Calculated properties

Compound & Space group & System & Functional & Remark & Result & expt. \\
\hline
2H-NbS2 & P6_3/mmc & [1-100]–[0001] shear strain: +2.25% & rVV10 & without LO-TO splitting & highest optical phonon frequency at Γ 385 cm^-1 & unstrained NbS2 (3-layer polytype, R3m): highest zone-centre phonon 450 cm⁻¹ (Raman spectroscopy) \\
orthorhombic Sr2Ru2NiIrAs4 & C222 & - & rev-vdW-DF2 & - & N(E) within ~0.2 eV of EF 0.601 states/eV per atom & - \\
cubic MgO2 & - & -1.5% biaxial (001) strain at constant perpendicular cell length & RS-DDH & - & calculated minimum direct band gap 8.430 eV & MgO2 (Pa-3): optical gap 4.41 eV (nanostructure, UV-Vis absorption) \\
CuC2N3 & Cmcm & - & SevenNet-l3i5+D3(BJ) (machine-learned potential) & doubtful: it relaxed to a cell whose proportions differ from the given one's by over 8% & V/N 13 Å³/atom & - \\
tetragonal Ta6W4CuRh & I4/mmm & - & r2SCAN+D3(BJ)-ATM & - & N(E) within ~0.4 eV of EF 0.690 states/eV per atom; energy relative to the composition-weighted average of Ta3W2Cu and Ta3W2Rh in their P4/mmm forms 5.482 meV per atom & - \\
Ti2Co & I4/mmm & at 8 GPa & rev-vdW-DF2 & - & N(E) within ~0.2 eV of EF 0.846 states/eV per atom; mean Fermi velocity ⟨vF⟩ 2.777 10⁵ m/s; spin polarization near the Fermi level 4.13 %; maximum site-projected spin moment 0.160 μ_B & - \\
InAl2As3 & Imm2 & -1.2% biaxial strain in the (001) plane & r2SCAN meta-GGA & without LO-TO splitting & highest optical phonon frequency at Γ 363 cm^-1 & - \\
tetragonal KAuSe2 & P4/mbm & - & PET-OMat-S (machine-learned potential) & - & formation energy from the elements -0.6 eV atom⁻¹ & - \\
orthorhombic NbSbS & Immm & - & HSE06 hybrid DFT & - & calculated energy band gap 0.0 eV & - \\
tetragonal CaAg2GaGe & I4mm & - & HSE06 hybrid DFT & - & N(E) within ~0.2 eV of EF 0.341 states/eV per atom; GH 25.33 GPa; isotropic Young's modulus in the Voigt–Reuss–Hill (VRH) scheme 67.22 GPa; second-order elastic constant C11 103.5 GPa; second-order elastic constant C12 25.58 GPa; second-order elastic constant C13 57.82 GPa & - \\
CsRb5Au2Br4 & C2/m & - & r2SCAN meta-GGA & without LO-TO splitting & highest optical phonon frequency at Γ 90 cm^-1 & - \\
LiScAuTl & F-43m & - & DFT (PBEsol) & without LO-TO splitting & highest optical phonon frequency at Γ 329 cm^-1 & - \\